Calculated properties

TiNbSi4 in F222, (110) surface, slab thickness = 6.2 Å
functional: DFT-PBE
calculated bandgap: 0.0 eV

Ge-III, (001) surface, H-capped slab of thickness 10.5 Å
functional: DFT-PBEsol
calculated bandgap: 1.2 eV

MgZnSe2 in P3m1, (11-20) surface, 6.2 Å film
functional: HSE06@PBE
calculated bandgap: 3.3 eV

Cr3Te4 in C2/m, (110) surface, 11.2 Å film
functional: DFT-PBE
calculated bandgap: 0.0 eV

zinc blende GaP in F-43m
functional: DFT-HSE06
calculated bandgap: 2.3 eV
experiment: band gap 2.26 eV (300 K)

LiMg7 in P-6m2, (11-20) surface, slab thickness = 6.3 Å
functional: DFT-PBEsol
calculated bandgap: 0.0 eV

InGaAl2O6 in R3
functional: DFT-PBE
calculated bandgap: 3.3 eV

KRb3Ta4O12 in Cm
functional: DFT (LDA)
calculated bandgap: 3.5 eV

Al4AsP3 in P-43m
functional: GW (G0W0@PBEsol)
calculated bandgap: 1.9 eV

GeSi3 in P2/m
functional: HSE03
calculated bandgap: 0.7 eV

Ag2InSn in P2_1/m, (010) surface, slab thickness = 7.4 Å
functional: DFT-PBEsol
calculated bandgap: 0.0 eV

Ca6N2BiSb in Fm-3m
functional: HSE06@PBE
calculated bandgap: 1.3 eV

Al2PSb in R3m
functional: DFT-HSE06
calculated bandgap: 1.1 eV

Co2Ni2AlIn3 in I4mm
functional: revPBE
calculated bandgap: 0.0 eV

fluorite-type MgF2 in Fm-3m
functional: GW (G0W0@PBE)
calculated bandgap: 10.4 eV
experiment: MgF2 (P42/mnm): band gap 12.0 eV

GaAl4As3Sb2 in R3m, (11-20) surface, slab thickness = 4.2 Å
functional: DFT-r2SCAN
calculated bandgap: 2.0 eV

InTaO4 in Cmcm
functional: AM05
calculated bandgap: 3.1 eV

Ta2WN3 in R32
functional: DFT-r2SCAN
calculated bandgap: 0.0 eV

GeSiP2 in Cm, free-standing 2D crystal, 1-layer
functional: PBE+D3(BJ)
calculated bandgap: 1.7 eV

CdI2-type HfSe2, free-standing 2D crystal, 1-layer
functional: PBE+D3(BJ)
calculated bandgap: 0.5 eV
experiment: bulk HfSe2 (P-3m1): band gap 1.1 eV

wurtzite AlSb in P6_3mc, (11-20) surface, slab thickness = 6.5 Å
functional: HSE06@PBE
calculated bandgap: 1.2 eV
experiment: bulk AlSb (F-43m): band gap 1.62 eV (300 K)

rhombohedral Bi2Se3 in R-3m
functional: DFT-HSE06
calculated bandgap: 0.6 eV
experiment: band gap 0.3 eV (298 K)

CoPtGe2 in Pmn2_1, (100) surface, slab thickness = 3.6 Å
functional: revPBE
calculated bandgap: 0.0 eV

Sn3SSe5 in Cm, sheet, 4 layers
functional: r2SCAN+D3(BJ)
calculated bandgap: 1.0 eV
experiment: bulk Sn3SSe5 (alloy, P-3m1): optical gap 1.41 eV (300 K, piezoreflectance)

Na2TaSbO6 in R-3
functional: mBJ
calculated bandgap: 3.9 eV

PtAuSn2 in P-3m1
functional: DFT-r2SCAN
calculated bandgap: 0.0 eV

ZrTiO4 in C2/m
functional: DFT (LDA)
calculated bandgap: 3.3 eV
experiment: ZrTiO4 (alloy, Pbcn): band gap 3.65 eV (diffuse reflectance at room temperature)

BiSb3Se2Te4 in Cm
functional: PBE0@PBE
remark: doubtful: the step to a band edge, which was taken from another method's bands, may not hold here
calculated bandgap: 0.3 eV

WMo in P21/m, (001) surface, 10.3 Å film
functional: DFT-PBEsol
calculated bandgap: 0.0 eV

GaAlNP in P3m1, (11-20) surface, 5.2 Å film
functional: optB86b-vdW
calculated bandgap: 1.1 eV

RuAl2 in I4/mmm
functional: SCAN
calculated bandgap: 0.0 eV
experiment: RuAl2 (Fddd): band gap 0.3 eV (polycrystal, 95% dense, Arrhenius fit of resistivity above 500 K)

NaLiTa2O6 in Cmmm
functional: PBE0
remark: doubtful: the step to a band edge, which was taken from another method's bands, may not hold here
calculated bandgap: 4.5 eV